* Cd2PI (P3m1), (11-20) surface, 4.3 Å film: HSE06@PBE electron affinity 3.12 eV
* cesium tin(IV) iodide double perovskite(111) surface, 7.0 Å thick: PBE+D3 electron affinity 5.16 eV
* Ta2O5 (Pmmn), (010) surface, 13.0 Å film: PBE electron affinity 4.33 eV; vs observed: Ta2O5 (phase not stated): electron affinity = 3.3 eV
* alpha-LiNOSi(100) surface, 10.4 Å thick: PBEsol electron affinity 2.43 eV
* Hf3SeS5, sheet: PBEsol electron affinity 5.15 eV
* ferroelectric LiNbO3 (R3c), (11-20) surface, 10.1 Å film: PBE electron affinity 3.97 eV; vs observed: LiNbO3 (R3c): electron affinity = 1.5 eV
* ordered Ge0.5Si0.5O2(100) surface (P-42_1m, no. 113), 8.6 Å thick: LDA electron affinity 5.90 eV
* ordered LiTa0.5Nb0.5O3(010) surface (Amm2, no. 38), 9.8 Å thick: PBE electron affinity 4.56 eV
* In6SSe4Te (Cm, no. 8), 2D sheet, 2-layer slab: PBEsol+D3(BJ) (remark: doubtful) electron affinity 4.26 eV
* InS, sheet: PBEsol electron affinity 4.74 eV
* ordered Ge0.25Si0.75(010) surface (Pmc2_1, no. 26), film thickness: 20.1 Å, termination: H: HSE06@PBE electron affinity 3.46 eV
* AsGa2InP2(010) surface (Cm, no. 8), 8.0 Å thick: HSE06@PBE electron affinity 3.70 eV
* GaAlP2 (R3m), (11-20) surface, 5.8 Å film: r2SCAN electron affinity 5.03 eV
* AlTaO4 (Pbcn), (010) surface, 16.9 Å film: r2SCAN electron affinity 3.55 eV
* AsGa2N(11-20) surface (R3m, no. 160), 3.6 Å thick: PBEsol electron affinity 3.45 eV
* As2Ga3P(010) surface (Imm2, no. 44), 6.0 Å thick: HSE06 electron affinity 4.49 eV
* HfS4Sn(110) surface (Imma, no. 74), 5.2 Å thick: HSE06@PBE electron affinity 4.56 eV
* silver diphosphide (AgP2) (P2_1/c, no. 14), (001) facet, 10.9 Å thick: PBE electron affinity 4.99 eV
* GaO3Sc(100) surface (Pnma, no. 62), 8.1 Å thick: PBE electron affinity 3.81 eV
* CuPt-ordered InGaAs2 (R3m), (11-20) surface, 4.2 Å film: PBEsol+D3 electron affinity 3.74 eV
* chalcopyrite copper aluminum diselenide(110) surface (I-42d, no. 122), 3.9 Å thick: LDA electron affinity 3.66 eV
* GeSi2(11-20) surface (P3m1, no. 156), film thickness: 5.9 Å, termination: H: HSEsol electron affinity 3.12 eV
* mercury telluride (HgTe) (F-43m, no. 216), (110) facet, 14.0 Å thick: r2SCAN electron affinity 4.48 eV; vs observed: HgTe (F-43m): electron affinity = 5.5 eV
* LaOBiS2 (P4/nmm), sheet, 2 layers: r2SCAN electron affinity 4.46 eV
* OSZn2(110) surface (P4/mmm, no. 123), 7.1 Å thick: PBE electron affinity 4.62 eV
* ordered Mg0.6Zn0.4O(100) surface (C2/m, no. 12), 4.3 Å thick: HSE06+D4 electron affinity 4.95 eV
* ordered CrBr0.5Cl2.5, 2D sheet: PW91 (remark: doubtful) electron affinity 4.94 eV
* γ-lithium metaborate(110) surface, 8.9 Å thick: HSE06@PBE electron affinity 0.81 eV
* B2CS (R3m), (11-20) surface, 8.7 Å film: HSE06@PBE electron affinity 3.71 eV
* BiMnSbTe4 (R3m, no. 160), 2D sheet, 2-layer slab: PBE+D3(BJ) electron affinity 4.08 eV
* antimony trisulfide (Sb2S3), 2D sheet: PBE+D3 electron affinity 5.07 eV
* wurtzite ZnO (P63mc), (10-10) surface, 8.5 Å film: LDA electron affinity 5.25 eV; vs observed: electron affinity = 4.6 eV ((10-10) face)